Computed values

Calculations on the (11-20) facet of CuPt-ordered Ga2PAs (3.9 Å film) with r2SCAN yield an ionization potential of 5.6 eV.
With PBE, we obtain for the (1 1 0) facet of YRuBi (F-43m) (9.4 Å film) a work function of 3.5 eV.
Calculations on AgBiOCl2 (Cmcm) with r²SCAN+rVV10 (remark: doubtful: differences from other cells or methods may come from unequal k-meshes, smearings or other settings) yield a mean electron effective mass of 0.45 electron masses.
With PBE, we obtain for L12 AuCu3 (Pm-3m) a volume of 14 Å³ per atom. As measured, it has a volume of 13.08 Å³/atom (diffraction).